DFT results

At the r²SCAN level, BiO2 in C2/c (+1.5% biaxial strain in the (100) plane) shows a calculated VBM–CBM gap of 1.50 eV. Experimentally, unstrained BiO2 (C2/c) has a band gap of 2.0 eV (powder).